Calculated properties

A15 Nb$_{3}$Pb by optB88-vdW => formation enthalpy 0.13 eV per atom [experimental value: formation enthalpy = -41.6 kJ/mol (high-temperature direct synthesis calorimetry)]
α-ZrW$_{2}$O$_{8}$ by revTPSS => formation enthalpy -2.40 eV per atom